Q: What does optB86b-vdW give for orthorhombic W2MoN3 (Amm2, #38) (remark: doubtful: it includes the strain energy of another functional's geometry)?
A: The energy per atom referenced to the Imm2-ordered phase with 50% unlike pairs is 0.143 meV atom⁻¹.

Q: What does PBE give for hexagonal-diamond germanium (remark: without LO-TO splitting)?
A: The top zone-centre optical mode is 277 cm^-1.
In experiments on it, the highest zone-centre phonon is 299 cm⁻¹ (4-layer polytype, powder, Raman).

Q: What does HSE06@PBE give for a sheet of SnBiSbTe4 (+2% biaxial strain in its plane)?
A: The ionization energy is 5.20 eV.

Q: What does PBEsol give for orthorhombic manganese dioxide (Pnnm, #58) (uniaxial strain ε = +2% along [001])?
A: The lattice parameter along the a axis is 4.287 Å, the b-axis lattice constant is 4.407 Å, the unit-cell edge length c is 2.889 Å, the crystallographic density D_x is 5.290 g cm⁻³, the ⟨d_NN⟩ is 1.875 Å and the d_min(O–first shell) is 1.875 Å.
Experiment gives unstrained MnO2 (pyrolusite, P42/mnm) a density of 5 g/cm³.

Task: estimate the PBE+U result for monoclinic Ba2FeCrF9 (P21, #4).
Answer: ΔH_f -3.51 eV atom⁻¹

Task: estimate the r2SCAN result for orthorhombic Ni3Ag2CuSn2 (Pmm2, #25) (ε_biax = +3% in the (001) plane, all other strains zero).
Answer: calculated energy band gap 0.00 eV

Q: What does MACE-MPA-0 (machine-learned potential) give for tetragonal Pb2TiSnO6 (P4/mmm, #123) (remark: without LO-TO splitting)?
A: The top zone-centre optical mode is 704 cm^-1.

Q: What does PBE give for orthorhombic Ag3Cu3Bi2 (Pmm2, #25) (biaxially strained by -1.5% in the (001) plane)?
A: The electronic DOS in a window of about ±0.2 eV centered on the Fermi energy is 0.401 states/eV per atom, the strain energy is 1.982 meV atom⁻¹ and the mean in-plane stress (negative in compression) is -1.200 GPa.

Task: estimate the PW91 result for monoclinic ordered Mg0.25Zn0.75O (Cm, #8) (biaxially strained by +4.5% in the (001) plane).
Answer: volume 12.8 Å3/atom

Task: estimate the r2SCAN result for a 2D form of GdYBr6 (in-plane ε_xx = ε_yy = +1%).
Answer: maximum atom-resolved spin moment 6.765 Bohr magnetons

Task: estimate the r2SCAN result for orthorhombic CuIn5S4Se4 (Cmm2, #35).
Answer: ΔH_f -0.68 eV atom⁻¹

Q: What does PET-OMat-S (machine-learned potential) give for monoclinic yttrium oxyorthogermanate (C2/c, #15) (biaxially strained by -1.2% in the (100) plane)?
A: The volume is 14.3 Å3/atom.
In the lab, unstrained Y2GeO5 (C2/c) shows a volume of 14.09 Å³/atom (300 K, diffraction).

Task: estimate the LDA result for LiScO2 (P63/mmc).
Answer: calculated energy band gap 3.84 eV

Q: What does PBEsol give for monoclinic ordered Mg0.5Hg0.5Te5 (C2/m, #12)?
A: The volume is 31.7 Å3/atom.

Q: What does r2SCAN give for cubic Hf4Ni7Ge6 (Im-3m, #229) (uniaxial strain ε = +1.6% along [001])?
A: The crystallographic density D_x is 10.70 g cm⁻³, the ⟨d_NN⟩ is 2.511 Å, the d_min(Ge–first shell) is 2.429 Å, the first-shell Ge bond distance (max.) is 2.510 Å and the average Poisson strain is -0.534 %.

Task: estimate the SevenNet-l3i5 (machine-learned potential) result for rhombohedral Zr3Mo3GaSn (R3, #146).
Answer: lowest zone-centre optic mode frequency (negative when imaginary) 106.4 cm^-1

Task: estimate the PBEsol result for a 2D form of ordered Hf0.5Zr0.5S2 (ε = +2.4% along the shortest lattice translation, zero transverse strain).
Answer: lowest zone-centre optic mode frequency (negative when imaginary) 56.87 cm^-1

Q: What does LDA give for trigonal Pb3SSeTe (P3m1, #156)?
A: The C33 is 81.90 GPa, the C44 is 53.43 GPa, the Poisson's ratio ν_H in the Hill approximation is 0.269, the polycrystalline longitudinal sound velocity is 3.506 km s⁻¹, the aggregate shear-wave velocity V_S is 1.971 km s⁻¹ and the Debye temperature from elastic constants is 213.4 K.

Task: estimate the PBEsol result for CuAlCl4 (P-42c).
Answer: lowest zone-centre optic mode frequency (negative when imaginary) 52.76 cm^-1, orientationally averaged electronic relative permittivity ε_r,∞ 3.170, orientationally averaged refractive index in the long-wavelength limit 1.780 and linear birefringence (e-ray index minus o-ray index) 0.045

Task: estimate the HSE06@PBE result for a 2D form of lead dioxide.
Answer: calculated energy band gap 2.30 eV

Task: estimate the PBE result for trigonal Mg4S2SeTe (P3m1, #156).
Answer: static dielectric constant 7.6

Q: What does PBE+U give for triclinic V2Mn2O3F9 (P1, #1)?
A: The ΔH_f is -2.68 eV atom⁻¹.

Q: What does MACE-MPA-0 (machine-learned potential) give for tetragonal Pt6ZnAl (P4/mmm, #123)?
A: The C44 is 102.5 GPa.

Task: estimate the PBEsol result for trigonal ordered Ga0.5Sc0.5N (P3m1, #156) (in the unit cell of GaAlN2).
Answer: static dielectric constant 10.8

Task: estimate the PBE result for cubic Y4MgZnSe8 (F-43m, #216) (P = 1 GPa).
Answer: reciprocal of the direction-averaged inverse hole effective mass 0.414 m₀

Task: estimate the r2SCAN result for orthorhombic KScSn2O6 (Amm2, #38) (P = 4 GPa).
Answer: volume 12.9 Å3/atom

Q: What does MACE-MPA-0 (machine-learned potential) give for Ti3VO8 (C2/m) (+0.75% biaxial strain in the (100) plane)?
A: The strain energy is 1.085 meV atom⁻¹ and the mean in-plane stress (negative in compression) is 2.181 GPa.

Q: What does PBE give for trigonal tin dioxide (P3221, #154) (P = 8 GPa)?
A: The relative change in volume ΔV/V_0 is -27.76 %.

Task: estimate the PBEsol result for trigonal MnVAsBi (P3m1, #156).
Answer: crystallographic density D_x 8.970 g cm⁻³, ⟨d_NN⟩ 2.548 Å, lattice parameter along the a axis 3.645 Å, unit-cell edge length c 6.270 Å and mean distance between the bismuth site and the 6 closest atoms 2.777 Å

Q: What does PBE+D3(BJ) give for CdI2-type MgI2 (P-3m1) (+2% biaxial strain in the (0001) plane)?
A: The volume is 34.4 Å3/atom.
When unstrained MgI2 (P-3m1) is measured, the volume is 34.18 Å³/atom (150 K, diffraction).

Task: estimate the PBEsol result for tetragonal Ba2TaSnO6 (P4/mmm, #123) (biaxially strained by +4.5% in the (001) plane).
Answer: strain component in the direction normal to (001) -1.386 %

Task: estimate the PBEsol result for L12 Pd3Fe (Pm-3m, #221) (ε_biax = +2.4% in the (001) plane, all other strains zero).
Answer: calculated energy band gap 0.00 eV
Experiment gives unstrained Pd3Fe (Pm-3m) a band gap of 0 eV (a metal, no gap).